LiSrCoF6 (P21/c): calculated and measured properties

Volume: calculated: r²SCAN+U 12.99 Å³/atom | experiment: 13.10 Å³/atom (diffraction)